When Cd₃Sb₂ (Pn3̄m) is calculated with LDA, the calculated band gap E_g is 0.00 eV.

When In2AlP3 (P3m1) is calculated with r²SCAN+rVV10, the calculated band gap E_g is 1.70 eV.

When GeSiO4 (Cmmm) (+2% biaxial strain in the (001) plane) is calculated with GW (G₀W₀@PBE), the calculated band gap E_g is 5.24 eV.

When Ba₂NbSnO₆ (P4/mmm) (+0.8% isotropic strain within the (110) plane) is calculated with revTPSS, the calculated band gap E_g is 0.00 eV.

We ran PBE on MgCd₂ (C2/m) and found that its calculated band gap E_g is 0.00 eV.

We ran WC on ScInGa2O6 (P-3m1) and found that its calculated band gap E_g is 2.10 eV.

We ran PBEsol on ZrPbSi₂O₈ (Pmmm) (under 10 GPa pressure) and found that its calculated band gap E_g is 0.75 eV.

When rutile hafnium dioxide (P4₂/mnm) is calculated with PBE0@PBE, the calculated band gap E_g is 6.60 eV. Experiment gives HfO2 (monoclinic, P21/c) a band gap of 5.7 eV.

When cubic CaTiO3 (Pm-3m) is calculated with HSE06, the calculated band gap E_g is 3.32 eV. Experiment gives CaTiO3 (Pnma) a band gap of 3.6 eV (approximate).

When TiSiN₂O (Cm) is calculated with PBE, the calculated band gap E_g is 2.06 eV.

When HgAs2O6 (P-31m) (+2.25% biaxial strain in the (0001) plane, other dimensions held) is calculated with PW91, the calculated band gap E_g is 0.50 eV.

We ran HSE06+D3(BJ) on LuGaAl₂O₆ (Cm) and found that its calculated band gap E_g is 4.94 eV.

We ran mBJ on CdInAlO₄ (R3m) and found that its calculated band gap E_g is 2.58 eV.

When InGaO3 (R3c) is calculated with HSE06@PBE, the calculated band gap E_g is 3.57 eV. As measured, InGaO3 (β-Ga2O3 type, C2/m) has a band gap of 3.3 eV (approximate).

When Hf₃SnO₈ (P4̄m2) is calculated with GW (G₀W₀@PBE), the calculated band gap E_g is 4.00 eV.

When vanadium mononitride (Fm3̄m) (in the NbN lattice) is calculated with MS2, the calculated band gap E_g is 0.00 eV. Experiment gives unstrained VN (NaCl type, Fm-3m) a band gap of 0 eV (a metal, no gap).

When RbMnBi (P4/nmm) is calculated with LAK, the calculated band gap E_g is 0.55 eV.

When MgPdTe4 (P21/c) is calculated with rSCAN, the calculated band gap E_g is 0.00 eV.

We ran LDA on tungsten trisulphide (P4̄2₁m) (under 2 GPa pressure) (remark: doubtful: the gap is so narrow that the bands may be crossed or inverted) and found that its calculated band gap E_g is 0.09 eV.

When SnGe7Se8 (Cm) is calculated with rVV10, the calculated band gap E_g is 0.79 eV.

We ran vdW-DF on Sr2HfSnO6 (I4/m) (-3% uniaxial strain along [110]) and found that its calculated band gap E_g is 4.08 eV.

We ran GW (G₀W₀@PBEsol) on rock-salt silver(I) chloride and found that its calculated band gap E_g is 2.08 eV. Experimentally, AgCl (Fm-3m) has a band gap of 3.2 eV (rock-salt, 300 K, indirect).

We ran HSE06@PBE on paratellurite (tellurium dioxide) and found that its calculated band gap E_g is 3.99 eV. In experiments on it, the band gap is 3.58 eV (powder, 295 K, diffuse reflectance).

When ScIn₃O₆ (Cm) is calculated with HSE06, the calculated band gap E_g is 3.30 eV.

When ordered Sn₀.₇₅Ge₀.₂₅O₂ (Cmmm) (-3% strain along the [001] axis, no transverse cell relaxation) is calculated with rSCAN, the calculated band gap E_g is 1.68 eV.

When AgAuBi₂ (Immm) (in the AgInBi₂ lattice) is calculated with SCAN, the calculated band gap E_g is 0.00 eV.

When KScNb2O6 (Amm2) is calculated with HSE06, the calculated band gap E_g is 0.00 eV.

When Al₄Bi₂AsSb (P4̄2m) is calculated with PBEsol, the calculated band gap E_g is 0.30 eV.

When a 2D slab of SbAsSe₂Te is calculated with HSE06, the calculated band gap E_g is 1.08 eV.

When thiospinel iron thioindate (ε_[001] = +2.4%, uniaxial) is calculated with PBEsol, the calculated band gap E_g is 0.00 eV. Measurements on unstrained FeIn2S4 (alloy, Fd-3m) find a band gap of 1.45 eV (80 K, optical transmission).

When ScBN₂ (P4/mmm) is calculated with HSE06, the calculated band gap E_g is 0.00 eV.

We ran r²SCAN on Sr₂CaGa₃Sn₃H₃ (R3) and found that its calculated band gap E_g is 0.71 eV.